Task: estimate the HSE06+D3 result for GaISe (space group C2/m).
Answer: calculated lowest direct bandgap 2.090 eV

Task: estimate the GLLB-SC result for calcium molybdenum nitride (CaMoN2) (space group P63/mmc).
Answer: calculated lowest direct bandgap 1.362 eV

Task: estimate the RS-DDH+SOC result for barium lutetium oxide (Ba3Lu2O6) (space group I4/mmm).
Answer: calculated lowest direct bandgap 4.629 eV

Task: estimate the HSE06 hybrid DFT result for aluminum vanadium oxide (AlVO4) (space group P2/c).
Answer: calculated lowest direct bandgap 2.937 eV

Q: What does DFT-LDA give for LiO4RbS (space group F-43m) (in the unit cell of CsLiSO4)?
A: The calculated lowest direct bandgap is 4.667 eV.

Q: What does HSE06 hybrid DFT give for Y2GeO5 (space group Cmc21) (+2% biaxial strain in the (001) plane, other dimensions held)?
A: The calculated lowest direct bandgap is 4.013 eV.

Q: What does HSE06 hybrid DFT give for O4PtSe (space group I-4) (in the unit cell of PtSO4)?
A: The calculated lowest direct bandgap is 3.339 eV.

Task: estimate the HSE06 hybrid DFT result for ilmenite-type LiNbO3 (space group R-3) (-0.5% biaxial strain in the (0001) plane).
Answer: calculated lowest direct bandgap 5.513 eV
Experiment gives unstrained LiNbO3 (R3c) a smallest direct gap of 3.8 eV (single crystal, optical absorption).

Task: estimate the r2SCANh result for BN (space group P-6m2) ([1-100] axis strained by -4.5%, remaining dimensions unchanged).
Answer: calculated lowest direct bandgap 5.960 eV
In experiments on BN (hexagonal layered, P63/mmc), the smallest direct gap is 6.36 eV (film, 300 K, photocurrent excitation spectroscopy).

Task: estimate the AM05 result for Al5As4Sb (space group I-4m2).
Answer: calculated lowest direct bandgap 1.182 eV

Task: estimate the r2SCAN0 result for indium gallium phosphide (InGa3P4) (space group P3m1) (-2.4% (10-10) biaxial strain).
Answer: calculated lowest direct bandgap 2.325 eV, energy relative to the unstrained structure 15.15 meV atom⁻¹ and average in-plane normal stress (+ tensile, − compressive) -4.867 GPa

Task: estimate the LAK result for Ag2Br2HgI2 (space group P1).
Answer: calculated lowest direct bandgap 1.660 eV

Q: What does HSE06 hybrid DFT give for scandium tantalum oxide (ScTaO4) (space group C2/c)?
A: The calculated lowest direct bandgap is 5.575 eV.

Q: What does HSE12s give for copper thallium aluminum sulfide (Cu2TlAlS4) (space group I-42m)?
A: The calculated lowest direct bandgap is 1.210 eV and the directionally averaged hole effective mass (harmonic mean) is 0.468 m₀.

Task: estimate the WC result for vacancy-ordered double perovskite Br6Cs2Te.
Answer: calculated lowest direct bandgap 2.261 eV

Task: estimate the DFT-LDA result for indium aluminum antimonide (InAl3Sb4) (space group I-42m).
Answer: calculated lowest direct bandgap 0.877 eV

Task: estimate the TASK result for Cd3HgSTe3 (space group P3m1).
Answer: calculated lowest direct bandgap 0.916 eV

Task: estimate the HSE06 hybrid DFT result for Ca2CdTeO6 (space group R3).
Answer: calculated lowest direct bandgap 3.886 eV
In experiments on Ca2CdTeO6 (P21/c), the band gap is 3.9 eV (powder, diffuse reflectance).

Task: estimate the HSE06 hybrid DFT result for cesium aluminum selenide (CsAlSe2) (space group Ama2).
Answer: calculated lowest direct bandgap 3.621 eV

Task: estimate the HISS result for magnesium silver gallium telluride (Mg2AgGaTe4) (space group I-42m).
Answer: calculated lowest direct bandgap 2.568 eV, directionally averaged hole effective mass (harmonic mean) 0.435 m₀, Voigt–Reuss–Hill shear modulus 15.96 GPa, Young's modulus (Voigt–Reuss–Hill average) 42.52 GPa, elastic tensor component C11 55.94 GPa and elastic tensor component C12 35.27 GPa

Task: estimate the HSE06 hybrid DFT result for ScVO4 (space group P2/c) (-0.8% uniaxial strain along [010]).
Answer: calculated lowest direct bandgap 3.556 eV
Experimentally, unstrained ScVO4 (I41/amd) has an optical gap of 3.49 eV (77 K, lowest band of the luminescence excitation spectrum).

Task: estimate the HSE06 hybrid DFT result for As2In3P (space group Imm2).
Answer: calculated lowest direct bandgap 0.687 eV
As measured, As2In3P (alloy, F-43m) has a band gap of 0.7 eV (0 K, transmission edge and photoluminescence).

Q: What does HSEsol give for CoPS4 (space group C2/m)?
A: The calculated lowest direct bandgap is 1.573 eV.

Q: What does r2SCAN meta-GGA give for cadmium tin oxide (Cd2Sn3O8) (space group C2/m) (at 4.5 GPa)?
A: The calculated lowest direct bandgap is 2.053 eV.

Task: estimate the HSE06 hybrid DFT result for orthorhombic O3W (space group Pbcn) (under uniaxial strain of +0.5% in the [100] direction).
Answer: calculated lowest direct bandgap 2.794 eV, energy relative to the unstrained structure -0.052 meV atom⁻¹ and uniaxial stress (+ tensile, − compressive) 0.156 GPa
When unstrained O3W (P21/c) is measured, the smallest direct gap is 3.5 eV (direct optical gap, photoelectrochemical).

Q: What does HSE06 hybrid DFT give for calcium lanthanum silver sulfide (CaLaAgS3) (space group P21/m)?
A: The calculated lowest direct bandgap is 2.174 eV.

Q: What does HSE06 hybrid DFT give for Ag2GeHgS2Te2 (space group C2) (under uniaxial strain of -4.5% in the [010] direction)?
A: The calculated lowest direct bandgap is 0.737 eV.

Q: What does HSEsol give for orthorhombic FeS2?
A: The calculated lowest direct bandgap is 2.999 eV.

Task: estimate the PBE0 result for GeIO6Rb (space group P312).
Answer: calculated lowest direct bandgap 5.620 eV

Q: What does GW (G0W0@r2SCAN) give for Zn3Pb3Se5Te (space group P3m1) (on the lattice of Zn3Hg3Se5Te)?
A: The calculated lowest direct bandgap is 1.358 eV.

Q: What does HSEsol+SOC give for magnesium mercury beryllium sulfide (MgHgBeS3) (space group Imm2)?
A: The calculated lowest direct bandgap is 2.584 eV.

Q: What does MVS give for F4Si (space group I-43m) (at 8 GPa)?
A: The calculated lowest direct bandgap is 10.43 eV.